Computed values

Formula & Space group & System & Theory & Remark & Computed direct band gap [eV] & lab value \\
\hline
α-germanium telluride & R3m, #160 & - & AM05 & - & 0.722 & - \\
Ga2BAsSb2 & Imm2, #44 & (100) facet, thickness t = 7.9 Å & DFT (LDA) & doubtful: the gap is so narrow that the bands may be crossed or inverted & 0.085 & - \\
galena (PbS) & Fm-3m & (001) surface, 15.0 Å film & PW91 & - & 0.876 & bulk PbS (rocksalt, Fm-3m): smallest direct gap 0.41 eV (300 K) \\
Cs2TeI6 (cesium tellurium iodide) & Fm-3m, #225 & (111) facet, thickness t = 6.7 Å & DFT-PBE & - & 1.757 & - \\
PbSn4Se5 & I4/mmm, #139 & (110) facet, thickness t = 12.0 Å & DFT-PBE & - & 0.500 & - \\
SbAsI6 & R3, #146 & 2D slab, layer count 1 & revPBE+D3(BJ) & - & 2.204 & - \\
BiSbS3 & P2_1/m, #11 & 2D slab, 3-layer slab & HSE06@PBE & - & 1.069 & - \\
wurtzite lithium chloride & - & (11-20) facet, thickness t = 11.8 Å & DFT-PBE & - & 5.868 & bulk LiCl (Fm-3m): band gap 9.4 eV \\